DFT results

With PBE, we obtain for a two-dimensional (2D) nanosheet of ordered In0.75Ga0.25S an enthalpy of mixing from the two-dimensional end members GaS and InS of the same structure type of 13.78 meV/atom.
With r²SCAN+D3(BJ), we obtain for a sheet of 3R-MoS2 [R3m] (1 layer) a valence band maximum below the vacuum level of 6.1 eV. In experiments on MoS2 (2H monolayer, P63/mmc), the ionisation energy is 6.02 eV (monolayer, UPS).